(100) ordered In0.8Ga0.2P surface [I-4, No. 82], 18.3 Å film / r²SCAN / conduction band minimum below the vacuum level 3.49 eV
Y4Rh3Pt [P4/mmm, No. 123], neutral Vac(Rh) defect (site 3 of 3), 32-atom cell, from the pure elements / HSE (remark: doubtful: it includes the strain energy of another functional's geometry) / E_f 1.81 eV
NaBiTi2O6 [P4mm], Sn substituting for Bi, 1 in 4 / r²SCAN / lattice parameter along the a axis 5.352 Å / mean dopant–neighbour distance over the 4 closest atoms 2.124 Å / change in average atomic volume 0.155 %
In2Ga2P3Sb [P1], neutral In-on-P antisite (next to 1 Ga and 3 In), 32-atom cell / HSE / theoretical electronic gap between occupied and empty levels 0.233 eV
A-La2O3, Ti(La) defect, 1 in 18 / PBEsol+SOC / total magnetization of the cell 0.986 μB / largest local spin magnetic moment μ_spin 0.564 μB / maximum absolute site-resolved orbital moment m_orb 0.078 μB
K2CaBr4 [C2/m], (100) surface, 6.1 Å film / HSE / mean distance to the closest neighbouring atom 3.006 Å / height difference between the highest and lowest nuclei in the film 3.776 Å / shortest interatomic distance 2.928 Å
Ti3Ga, (111) surface slab, about 9 Å thick, with Zn for the outermost Ga / GGA-PBEsol / N(E) within ~0.2 eV of EF 1.192 states/eV per atom / spin polarisation in the vicinity of the Fermi level 1.97 % / largest local spin magnetic moment μ_spin 0.160 μB
CuSe2Cl [P21/c, No. 14], freestanding sheet, 2 layers / DFT-LDA / theoretical energy gap 0.62 eV [expt.: bulk CuSe2Cl (P21/c): band gap 1.45 eV]
(11-20) Sc2N surface [P63mc, No. 186], 9.6 Å film / HISS / work function Φ 3.27 eV
Fe2Co [P-6m2, No. 187], Ni(Co) defect, 12.5% Ni / MS0 / spin polarisation in the vicinity of the Fermi level -33.61 % / largest local spin magnetic moment μ_spin 2.496 μB
Ni2Cu5Al [Pbam, No. 55], neutral Vac(Cu) defect (site 3 of 3), 32-atom cell / GGA-PBEsol / N(E) within ~0.4 eV of EF 0.353 states/eV per atom
CoPt7Ge4 [Pm, No. 6] / r²SCAN / average distance d_avg from Co to the 13 nearest atoms 2.866 Å / average distance d_avg from Pt to the 13 nearest atoms 2.887 Å
(100) SrRhCoSi2 surface [I-4m2, No. 119], 8.0 Å film / HISS (remark: doubtful: it includes the strain energy of another functional's geometry) / specific surface energy 1.63 J/m2
(010) PtAg3 surface [C2/m, No. 12], 8.5 Å film / r2SCAN+SOC / theoretical energy gap 0.00 eV
thortveitite (Sc2Si2O7) [C2/m, No. 12] / HSE / theoretical max. energy gap near EF 6.388 eV / theoretical electronic gap between occupied and empty levels 6.388 eV
In6TeO12 [R-3] / mBJ / theoretical max. energy gap near EF 3.119 eV / theoretical electronic gap between occupied and empty levels 3.119 eV
(100) ordered Cd0.2Hg0.8S0.4Se0.6 surface [I-4m2, No. 119], 4.3 Å film / r²SCAN / ionisation energy 5.59 eV
BaZn2Al [R3m, No. 160], neutral Al(Zn) defect (site 1 of 2), 32-atom cell / r²SCAN / average outward breathing displacement of the defect's nearest neighbours 0.016 Å / maximum host-atom displacement 0.148 Å
MgLaCuGa2 [I-4m2, No. 119] / GGA-PBEsol / elastic modulus C33 106.3 GPa / elastic modulus C44 51.41 GPa / Poisson's ratio (Voigt–Reuss–Hill average) 0.260 / polycrystalline longitudinal elastic wave velocity vl 4.614 km s⁻¹ / transverse elastic wave velocity in the polycrystal 2.628 km s⁻¹ / Debye temperature derived from elastic moduli 321.1 K
Nb2TiSnS4Se4 [C2/m, No. 12] / HSE / theoretical energy gap 0.00 eV
Ni2Pd4Ge3 [Amm2, No. 38] / MACE-MPA-0 (machine-learned potential) / transverse elastic wave velocity in the polycrystal 1.686 km s⁻¹ / Debye temperature derived from elastic moduli 233.4 K
(11-20) double perovskite La2FeCoO6 surface [R-3, No. 148], 10.9 Å film / r2SCAN+rVV10 (remark: doubtful: it includes the strain energy of another functional's geometry) / specific surface energy 1.51 J/m2
wolframite-type GaTaO4, Ca(Ga) defect, 1 in 4 / r2SCAN+rVV10 / total magnetization of the cell 1 μB / largest local spin magnetic moment μ_spin 0.177 μB
AgSbO3 [C2/m, No. 12], neutral Ag(Sb) defect, 30-atom cell / MN12-SX / theoretical max. energy gap near EF 1.169 eV / theoretical electronic gap between occupied and empty levels 1.169 eV [expt.: undoped AgSbO3 (ilmenite, R-3): band gap 2.5 eV (ceramic, 300 K, spectroscopic ellipsometry)]